{"formula": "Ag2 Al1 B1 Se4", "sg": "I-4", "xc": "r2SCAN, of the electrons alone, at long wavelengths", "Δn": 0.091, "refractive index (RI)": 2.650}
{"formula": "H2 Mg1 Te2", "sg": "P-3m1", "xc": "hybrid DFT (HSE06)", "calculated lowest direct bandgap [eV]": 2.99, "calculated band gap with SOC [eV]": 2.79}
{"formula": "Ge3 Pb1 Te4", "sg": "R3m", "xc": "hybrid DFT (HSE06)", "calculated E_gap [eV]": 0.87}
{"formula": "Cd1 Hg1 In4 Se8", "sg": "F-43m", "xc": "DFT (r2SCAN)", "ρ [g/cm3]": 6.20, "energy above the convex hull of competing phases [meV per atom]": 19, "atomisation energy per atom [eV/atom]": 2.89}
{"formula": "O6 Pt1 Sn2", "sg": "P42/mnm", "case": "temperature: 300", "xc": "hybrid DFT (HSE06)", "HSE06 lattice thermal conductivity κ_lat in the c direction at 300 K from the phonon Boltzmann equation [W/m-K]": 54.20}
{"formula": "calcite-type TiBO3", "xc": "DFT (r2SCAN)", "r2SCAN full-QHA average linear CTE at 300 K [×10⁻⁶ K⁻¹]": 5.8, "r²SCAN fraction of the positive part of CTE(300 K) compensated by modes with γi < 0 [%]": 1}
{"formula": "Hf1 N3 Ti2", "sg": "Immm", "case": "spin-orbit: if heavy", "xc": "Eliashberg theory (on r2SCAN's linear response, with PBEsol's spin-orbit correction)", "clean-limit coherence length (r2SCAN, with any SOC correction) [nm]": 44, "superconducting gap variation across the Fermi surface (r2SCAN, SOC-corrected where applicable) [%]": 43, "product λ⟨ω²⟩ of EPC constant and mean square phonon frequency in r2SCAN, with any SOC correction [meV²]": 1065}
{"formula": "Cu1 O1", "sg": "Pbcm", "experimental value": "Cu1 O1 (C2/c): shear modulus 47 GPa (polycrystal, measured elastic data extrapolated to full density), Young's modulus 125 GPa (polycrystal, measured elastic data extrapolated to full density)", "xc": "r2SCAN+U", "modulus of rigidity [GPa]": 52, "tensile modulus [GPa]": 136}
{"formula": "B1 Be1 O5 Ta1", "sg": "P4/nmm", "xc": "DFT (r2SCAN)", "ΔEf [eV/atom]": -2.85}
{"formula": "B4 Ir1 W1", "sg": "Pmma", "xc": "DFT (r2SCAN)", "volume [Å^3/atom]": 9.3}
{"formula": "ordered Sn0.5Ge0.5O2", "sg": "P2/c", "xc": "a learned potential, on a structure that the potential relaxed and DFT didn't", "V_MLIP (MLIP-relaxed geometry, not DFT-relaxed) [Å^3/atom]": 10.22, "E_f (MLIP energy and geometry, not DFT-relaxed) [eV/atom]": -1.967, "machine-learned force field energy above the hull of competing phases (MLFF-optimised geometry, not optimised by DFT) [meV per atom]": 36}
{"formula": "As1 Cu1 La1 O1", "sg": "P4/nmm", "xc": "DFT (r2SCAN)", "ρ [g/cm3]": 6.77, "energy above the convex hull of competing phases [meV per atom]": -30, "atomisation energy per atom [eV/atom]": 5.32, "electronic DOS g(EF) [per eV per atom]": 0.37}